We ran r²SCAN+rVV10 on Ba7BiSb2O2 (I4/mmm) and found that its bare plasma frequency ωpl is 1.81 eV, its square root of the mean-square Fermi velocity is 3.26 ×10⁵ m/s, its ρ0λ product is 50.9 ×10⁻¹⁶ Ω m², its minimum plasma frequency is 1.19 eV, its largest principal plasma frequency is 2.06 eV and its ρ0λ along the best axis is 39.8 ×10⁻¹⁶ Ω m².
We ran r²SCAN+U on Sr2AcUO6 (P2_1/c) and found that its electron effective mass me* at 16° from c is 2.1 m_e, its electron effective mass along the b axis is 2.7 m_e and its effective electron mass at 16° to the a* axis is 3.0 m_e.
We ran r²SCAN on Y3NiAl3Si2 (P-62m) and found that its ρ × λ (worst axis) is 32.8 ×10⁻¹⁶ Ω m².
When C6H13FO5 (P2_1) is calculated with r²SCAN+rVV10, the mean Bader charge on carbon atoms is 0.51 e, the mean Bader charge on hydrogen atoms is 0.28 e, the mean Bader charge on oxygen atoms is -1.20 e and the mean Bader charge on fluorine atoms is -0.68 e.
We ran r²SCAN on Mg3InGa (P2_1/m) and found that its interband ε2 at 0.5 eV is 119, its interband ε2 at 0.75 eV is 98, its interband ε2 at 1 eV is 72, its interband ε2 at 1.25 eV is 51, its interband ε2 at 1.5 eV is 43 and its interband ε2 at 2 eV is 21.
We ran r²SCAN+rVV10 on C13H15CuN3O5 (Pc) and found that its mean atomic volume is 9.4 Å^3/atom.
We ran r²SCAN on La6Au2Al (Immm) and found that its E_f is -0.47 eV atom⁻¹.
We ran r²SCAN on MgRhP (Pnma) and found that its K0 is 145 GPa.
We ran r²SCAN on Rb3PaO4 (Cmmm) and found that its E_f is -2.59 eV atom⁻¹.
We ran r²SCAN on Mn4Fe3Al (Immm) and found that its K0 is 112 GPa.
When cadmium(II) sulfide (Pmmn) is calculated with r²SCAN+rVV10 shifted to the HSE06 gap, the refractive index for 589 nm light polarised parallel to the a-axis is 2.44, the RI at 589 nm (along b) is 2.46 and the index of refraction for c-polarized light (589 nm) is 2.37. Experimentally, CdS (P63mc) has a refractive index of 2.5 (at 589.3 nm, in the basal plane) and a refractive index of 2.45 (at 671 nm, along c).
When EuZnSi (P6_3/mmc) is calculated with r²SCAN, the interband ε2 at 0.5 eV is 29, the interband ε2 at 0.75 eV is 12, the interband ε2 at 1 eV is 10, the interband ε2 at 1.25 eV is 13, the interband ε2 at 1.5 eV is 17 and the interband ε2 at 2 eV is 15.
When ScMnNiGe2 (I-4m2) is calculated with r²SCAN, the Ge–Ge nearest-neighbor distance is 2.40 angstrom, the Mn–Ge nearest-neighbor distance is 2.41 angstrom, the Ni–Ge nearest-neighbor distance is 2.41 angstrom and the Sc–Ge nearest-neighbor distance is 2.98 angstrom.
When Ru2CrSn (Fm-3m) is calculated with r²SCAN, the absorption cross section per particle volume (C_abs/V) for a small sphere immersed in water, 400 to 700 nm is 8.3 μm²/μm³ and the absorption cross section per particle volume (C_abs/V) for a small sphere immersed in water, 700 to 1350 nm is 2.0 μm²/μm³.
We ran r²SCAN on Ca2Mg3Ni2 (C2/m) and found that its shear modulus G is 22.1 GPa, its Young's modulus of elasticity is 57.2 GPa, its Poisson ratio (ν) is 0.30, its ρ is 2.99 g/cc, its B is 46.6 GPa and its A^U is 1.2.
We ran r²SCAN+U on NiIrO4 (I41md) and found that its average Bader volume of Ni is 7.9 Å^3, its average Bader volume of Ir is 10.9 Å^3 and its average Bader volume of O is 10.5 Å^3.
When NiMnCl4 (P2/m) is calculated with r²SCAN+U+rVV10, the mean atomic volume is 21.4 Å^3/atom.
When Na2BaAs4 (C2/c) is calculated with r²SCAN+rVV10, the me* at 21° from [101] is 0.27 m_e, the electron effective mass me* at 27° from c is 0.60 m_e and the electron effective mass along the b axis is 0.86 m_e.
When Tl3AgMn2Cl9 (P-3m1) is calculated with r²SCAN+U+rVV10, the Fermi-level DOS projected onto Tl 6s orbitals (per eV per Tl atom) is 0.00, the Fermi-level DOS projected onto Tl 6p orbitals (per eV per Tl atom) is 0.001, the Fermi-level DOS projected onto Ag 4d orbitals (per eV per Ag atom) is 0.42, the Fermi-level DOS projected onto Mn 3d orbitals (per eV per Mn atom) is 0.18 and the Fermi-level DOS projected onto Cl 3p orbitals (per eV per Cl atom) is 0.12.
We ran HSE06 on magnesia (P6_3mc) and found that its calculated bandgap is 5.24 eV. When MgO (Fm-3m) is measured, the band gap is 8.0 eV (probably optical gap).
We ran r²SCAN on TiV12Mo6 (P-1) and found that its Ti local moment is 0.16 μB.
When Tl3B3Se10 (P-1) is calculated with r²SCAN + SOC, the SOC-corrected r2SCAN band gap is 1.54 eV.
We ran r²SCAN on Cr2VTe4 (Cm) and found that its ρ × λ (worst axis) is 78.0 ×10⁻¹⁶ Ω m² and its spin polarization of the current is 93 %.
When Mg2TaNi3Bi3 (Cc) is calculated with r²SCAN, the calculated Eg^dir is 0.45 eV and the calculated Eg^SOC is 0.32 eV.
When CoGa2Al (Cmcm) is calculated with r²SCAN, the mean atomic volume is 13.9 Å^3/atom.
When SrLaAgZn (F-43m) is calculated with r²SCAN, the average Bader volume of Sr is 20.2 Å^3, the average Bader volume of La is 26.9 Å^3, the average Bader volume of Ag is 33.7 Å^3 and the average Bader volume of Zn is 31.0 Å^3.
We ran r²SCAN+rVV10 on ErTmAg2Te4 (Cmm2) and found that its mean atomic volume is 28.4 Å^3/atom.
We ran r²SCAN+rVV10 on C6H18Si2Te (C2/c) and found that its number of electrons in occupied 3p states per Si atom is 2.0, its number of electrons in occupied 2p states per C atom is 3.7, its C 2p-band center vs. VBM (occupied states) is -4.55 eV, its number of electrons in occupied 1s states per H atom is 0.6, its H 1s-band center vs. VBM (occupied states) is -4.94 eV and its number of electrons in occupied 5s states per Te atom is 1.8.
We ran r²SCAN+rVV10 on C17H15N3O4S (P-1) and found that its average Bader volume of C is 10.2 Å^3, its average Bader volume of H is 6.3 Å^3, its average Bader volume of O is 16.8 Å^3, its average Bader volume of N is 11.7 Å^3 and its average Bader volume of S is 5.9 Å^3.
When Pd8Sb3 (R-3c) is calculated with r²SCAN, the Pd–Sb nearest-neighbor distance is 2.61 angstrom.
When K3Ca2PuO6 (C2/m) is calculated with r²SCAN, the ΔE_hull is 0.0 meV atom⁻¹, the cohesive energy per atom is 4.92 eV atom⁻¹, the ρ is 4.66 g/cc and the energy of formation including the spin-orbit interaction is -2.695 eV atom⁻¹.
When Rb3Dy3TeS8 (R-3m) is calculated with r²SCAN+rVV10, the density of states effective mass for electrons is 1.2 m_e, the effective density of states in the conduction band at 300 K is 3.4e+19 cm^-3, the energy offset of the second conduction band from the first is 0.62 eV, the hole effective mass is 1.2 m_e, the valence band DOS mass is 5.2 m_e and the Nv at 300 K is 3e+20 cm^-3.